How well do first-principles methods describe Li2ZnSi (P63/mmc)?

### Lattice constant a
| source | value | notes |
|---|---|---|
| r²SCAN | 4.186 Å | calculated |
| measured | 4.246 Å | X-ray diffraction |

### Lattice constant c
| source | value | notes |
|---|---|---|
| r²SCAN | 8.229 Å | calculated |
| measured | 8.224 Å | X-ray diffraction |

### Resistivity at 300 K
| source | value | notes |
|---|---|---|
| PBEsol | 16.65 μΩ cm | calculated |
| r²SCAN | 21.63 μΩ cm | calculated |
| measured | 118 μΩ cm | 300 K |